Calculated properties

## SrPdNi$_4$ in P-6m2, No. 187
DFT (PBEsol) results
calculated band gap: 0.00 eV

## A15 Nb$_3$Sn, -1.6% uniaxial strain along [001]
r2SCAN+D3(BJ)-ATM results
calculated band gap: 0.00 eV
measured: unstrained Nb3Sn (A15, Pm-3n): band gap 0 eV (a metal, no gap)

## SnSi2 in P3m1, +2.4% biaxial strain in the (0001) plane
r2SCAN meta-GGA results
remark: doubtful: the gap is so narrow that the bands may be crossed or inverted
calculated band gap: 0.14 eV

## KGaGe in P63/mmc, on the lattice of KGaSi
BEEF-vdW results
calculated band gap: 0.22 eV

## L12-ordered Au$_3$Cu, +1.2% shear strain between [110] and [001]
HISS results
calculated band gap: 0.00 eV
measured: unstrained Au3Cu (ordered L1_2, Pm-3m): band gap 0 eV (metallic, no gap)

## Re9CN2 in P-62m
HSE06 hybrid DFT results
calculated band gap: 0.00 eV

## InGaTe$_2$ in P4/mmm, No. 123
HSEsol results
calculated band gap: 0.00 eV

## CdS in P3221, on the lattice of HgS
B3LYP results
calculated band gap: 1.62 eV
measured: unstrained CdS (wurtzite, P63mc): band gap 2.5 eV

## Sn$_3$HfO$_8$ in P-4m2, No. 115, at 2.5 GPa
HSE12s results
calculated band gap: 4.72 eV

## MgBi2HfO6 in R3
SCAN results
calculated band gap: 3.47 eV

## In$_6$PSb$_4$As in C2, No. 5
r2SCAN meta-GGA results
remark: doubtful: the gap is so narrow that the bands may be crossed or inverted
calculated band gap: 0.11 eV

## CdHgZn$_2$Se$_4$ in P-42m, No. 111
GW (G₀W₀@PBEsol) results
calculated band gap: 0.97 eV

## KBiSe$_2$ in R3m, No. 160, at 3 GPa
DD-RSH-CAM results
calculated band gap: 1.89 eV
measured: KBiSe2 (R-3m): optical gap 1.09 eV (at room temperature, by diffuse reflectance, on a powder)

## Ti3Cu2 in I4/mmm
HSE12s+SOC results
calculated band gap: 0.00 eV

## SrNiSiN in P4/nmm, on the lattice of SrNiGeN
DFT-LDA results
calculated band gap: 0.00 eV

## CsBe$_2$Cl$_5$ in C2, No. 5
HSE06 hybrid DFT results
calculated band gap: 7.33 eV